Simulation summary

crystal & space group & system & observed & theory & remark & result \\
\hline
MnPt$_{5}$ & Cmmm & -1% biaxial strain in the (010) plane & - & HISS & - & density of electronic states g(E) within roughly 0.2 eV on either side of the Fermi level 0.333 states/eV per atom; spin polarisation near the Fermi level -4.54 %; maximum atom-resolved spin moment 4.414 μ_B; energy difference ΔE with respect to the unstrained lattice 2.198 meV per atom; average in-plane stress (tensile positive) -2.580 GPa \\
Mg5S4Te & R3m & - & - & DFT-PBEsol & - & mean atomic volume 24.4 Å^3/atom \\
mercury(II) metavanadate & Amm2 & - & HgV2O6 (Pbca): volume 11.81 Å³/atom (diffraction) & DFT-HSE06 & - & mean atomic volume 17.7 Å^3/atom \\
Ca$_{5}$Se$_{4}$Te & Immm & - & - & DFT-r2SCAN & - & formation enthalpy -2.23 eV/atom \\
Sr2OIBr & Ima2, No. 46 & - & - & DFT-r2SCAN & - & first-shell Br bond distance (max.) 3.190 angstrom \\
BaMn$_{2}$Sb$_{2}$ & I4/mmm & - & - & DFT-r2SCAN & not the ground state; doubtful: it relaxed to a cell whose proportions differ from the given one's by over 8%; without LO-TO splitting & ω$_{max}$(Γ) 181 1/cm \\
SiGe & Pmma & - & - & HSEsol & doubtful: it includes the strain energy of another functional's geometry & relative energy vs. the sphalerite-type polymorph -3.27 meV per atom \\
Rh$_{10}$SnPb & C2/m & +1% uniaxial strain along [100] & - & PET-OMat-S (machine-learned potential) & without LO-TO splitting & ω$_{max}$(Γ) 212 1/cm \\
Cs2SeF2Br3Cl & Fmm2 & - & - & DFT-r2SCAN & - & mean atomic volume 32.2 Å^3/atom \\
NbZrGe$_{2}$As$_{2}$ & P4mm & - & - & DFT-HSE06 & - & mean atomic volume 17.7 Å^3/atom \\
Zr$_{2}$GaC & R$\bar{3}$m & - & - & DFT-PBEsol & - & mean atomic volume 16.5 Å^3/atom \\
NaCuC$_{2}$ & P4/mmm & - & - & rev-vdW-DF2 & - & formation enthalpy 0.31 eV/atom \\
WNi$_{6}$Zn & P4/mmm & - & - & r2SCAN+rVV10 & - & mean atomic volume 11.2 Å^3/atom \\
Zn$_{2}$CdHgS$_{3}$Se & Amm2 & - & - & DFT-HSE06 & - & wavenumber of the lowest-lying optical phonon at the Brillouin zone centre (negative if imaginary) 32.19 1/cm \\
GaAl$_{3}$N$_{4}$ & P3m1 & - & GaAl3N4 (alloy, P63mc): band gap 5.2 eV (film, doped, 295 K, photoluminescence) & evGW0@PBEsol & - & calculated minimum vertical band gap 5.096 eV \\
B$_{5}$P$_{2}$AsSb$_{2}$ & R3m & - & - & DFT-PBEsol & - & bulk modulus B$_{0}$ 131 GPa \\